DFT results

[DFT-LDA] AlGeP (space group P3m1): formation enthalpy = -0.3 eV/atom
[RPA@PBEsol] B2 VRu (space group Pm-3m) (remark: doubtful: it includes the strain energy of another functional's geometry): formation enthalpy = -0.3 eV/atom
[DFT-LDA] CAl4Cl6O (space group R3m) (remark: doubtful: it includes the strain energy of another functional's geometry): formation enthalpy = -1.0 eV/atom
[hybrid DFT (HSE06)] TiNbMoSi (space group P4mm), on the lattice of TiNbMoGa: calculated electronic band gap = 0.0 eV
[DFT (PBEsol)] LiSr2O6I (space group R-3) (remark: without LO-TO splitting): ω_max(Γ) = 715 cm⁻¹
[DFT (PBEsol)] FeCoSi2 (space group C2/m): magnetization M = 0.2 μB per atom
[DFT (r2SCAN)] Mg2BeO3 (space group Cc): lowest Γ-point phonon frequency excluding acoustic modes (imaginary reported as negative) = 160.0 cm⁻¹
[DFT (r2SCAN)] LuGa3Al2P6 (space group P3m1): cell volume per atom = 22 Å³/atom
[optB88-vdW] Y2IrNi3 (space group R-3m), lattice fixed to that of Sc2IrNi3: mean density of states in a window of roughly ±0.2 eV centred on EF = 0.823 states/eV per atom
[hybrid DFT (HSE06)] ScAu4Al (space group F-43m): bulk modulus B = 128 GPa
[hybrid DFT (HSE06)] AlB2-type CrB2 (space group P6/mmm): cell volume per atom = 8 Å³/atom; vs expt.: volume = 7.82 Å³/atom (diffraction)
[DFT (r2SCAN)] NiWO4 (space group P2/c) (remark: not the ground state): lowest Γ-point phonon frequency excluding acoustic modes (imaginary reported as negative) = 96.29 cm⁻¹
[BLYP] WPt (space group Pmma) (remark: doubtful: it includes the strain energy of another functional's geometry): formation enthalpy = -0.1 eV/atom
[SevenNet-0 (machine-learned potential)] MgHgO2 (space group R-3m): bulk modulus B = 98 GPa
[DFT (PBEsol)] TaNi5 (space group P-62m), -4.5% [0001] uniaxial strain: lowest Γ-point phonon frequency excluding acoustic modes (imaginary reported as negative) = 155.9 cm⁻¹
[hybrid DFT (HSE06)] AuRhS2 (space group R-3m): formation enthalpy = -0.6 eV/atom
[PBEsol+D3] wurtzite GaN, -2.4% [1-100] uniaxial strain: strain-induced change in total energy = 5.677 meV/atom, tension-positive uniaxial stress = -6.779 GPa
[SevenNet-0 (machine-learned potential)] InPb (space group P4/mmm), lattice fixed to that of InSn (remark: without LO-TO splitting): ω_max(Γ) = 75 cm⁻¹
[hybrid DFT (HSE06)] ZrTaNb (space group P3m1): calculated electronic band gap = 0.0 eV
[LDA (VWN)] PdSnS4 (space group C2/m): calculated electronic band gap = 0.5 eV
[rVV10] Sr2SI2 (space group R-3m): elastic stiffness c13 = 13.06 GPa, elastic stiffness c33 = 31.85 GPa, elastic stiffness c44 = 9.50 GPa, νH = 0.272
[DFT (r2SCAN)] SrGe3Si (space group I4mm): formation enthalpy = -0.1 eV/atom
[DFT (r2SCAN)] YLu3Zn2In2 (space group P-4m2): mean density of states in a window of roughly ±0.4 eV centred on EF = 0.574 states/eV per atom, modulus of rigidity (Hill average) = 35.76 GPa, polycrystalline Young's modulus (Hill) = 91.57 GPa, highest zone-center phonon frequency of the computed cell = 179.2 cm⁻¹, energy of mixing ΔE_mix (reference states: Y2ZnIn and Lu2ZnIn, both in space group Fm-3m) = 2.245 meV/atom, νH = 0.280
[Stillinger-Weber (force field)] Zn5STe4 (space group I-4m2): cell volume per atom = 27 Å³/atom